Simulation summary

Formula, Space group, System, Theory, Remark, Result, observed
Td-molybdenum ditelluride, -, -, r²SCAN+rVV10, -, shear modulus 16 GPa; Young's modulus 42 GPa, -
TaPbO2N, P3_1, -, DFT-r2SCAN, -, net moment 0.00 μB/atom, -
barium lead oxide (BaPbO2), P3_121, -, DFT-r2SCAN, -, net moment 0.00 μB/atom, -
bismuth magnesium scandium oxide (BiMg2ScO6), R3, -, DFT-r2SCAN, -, density 5.75 g/cm³; energy above competing phases 5 meV/atom; cohesive energy 5.16 eV/atom, -
Nb18N19, C2, -, DFT-r2SCAN, -, bulk modulus 311 GPa, -
copper beryllium aluminum oxide (CuBe4AlO6), P6_3/mmc, -, DFT-PBEsol, -, calculated least direct gap 2.35 eV, -
platinum telluride (PtTe4), C2/m, -, r²SCAN+rVV10, -, volume 26.6 Å³/atom, -
Pt3Te8, R-3, (10-10) surface, r²SCAN+rVV10, -, surface energy 0.45 J/m2, -
Sm2KAsS2, P-3m1, -, r²SCAN+rVV10, 4f moments left out, net moment 0.00 μB/atom, -
lead zirconium nitride (Pb2Zr6N5), R-3m, (0001) slab, r²SCAN+rVV10, -, surface energy 0.27 J/m2, -
Ta2Ag3Cs6AsTe4S8, Fddd, -, DFT-HSE06, -, calculated least direct gap 0.37 eV; calculated band gap with spin-orbit coupling 0.51 eV, -
Zr5TlC4Sb, R3m, -, "r²SCAN, for its lowest face", -, surface energy 0.32 J/m²; work function 4.72 eV, -
FePd, P4/nmm, -, DFT-r2SCAN, -, largest atomic moment 3.19 μB; magnetisation 1.44 T; size of the spin polarisation at Fermi level 61 %; lead of parallel spins over the best other order 7 meV per magnetic atom, "FePd (CuAu type, P4/mmm): ordered moment 2.9 μB (for Fe, ordered state); FePd (P4/mmm): saturation magnetisation 1.382 T"
Pd9Rb3Ge4Si2, Imma, -, "r²SCAN, for its lowest face", -, surface energy 0.77 J/m²; work function 2.51 eV, -
Sr3SiO, Pnma, no spin, DFT-HSE06, -, volume 26.0 Å³/atom, Sr3SiO (Pnma): volume 25.54 Å³/atom (diffraction)
Al2V4O13, C2/m, -, DFT-r2SCAN, -, energy of formation -2.69 eV/atom, -
lithium actinium indium selenide (Li2AcInSe4), Ama2, -, DFT-r2SCAN, -, density 5.36 g/cm³; energy above competing phases 43 meV/atom; cohesive energy 3.90 eV/atom, -
Ti5AlBi, I4/mmm, -, DFT-r2SCAN, -, density 6.18 g/cm³; energy above competing phases 34 meV/atom; cohesive energy 4.43 eV/atom; states at Fermi level 0.74 per eV per atom, -
hafnium palladium antimonide (Hf3PdSb7), Pmm2, (100) slab, RPBE, -, adsorption energy of H by RPBE -0.16 eV; adsorption energy of N by RPBE -0.19 eV; adsorption energy of H less that of N by RPBE 0.02 eV, -
Zr9O2N4, P-3c1, (11-21) slab, DFT-r2SCAN, -, surface energy 2.26 J/m2, -
scandium sulfide (Sc13S16), R-3m, -, DFT-r2SCAN, -, energy of formation -2.13 eV/atom, -
Mg3Cs4As2S2, Cccm, (100) slab, r²SCAN+rVV10, -, semilocal ionisation energy 2.03 eV; semilocal electron affinity -0.35 eV, -
zinc aluminum selenide, Fd-3m, (111) slab, DFT-r2SCAN, -, ionization energy 5.53 eV, -
calcium magnesium tin telluride (Ca2MgSnTe4), R-3m, interstitial H atom, "the study of a defect (r²SCAN+rVV10, against HSE06's band edges)", -, "defect's formation energy in mid-gap, under the growth that favours it 1.52 eV", -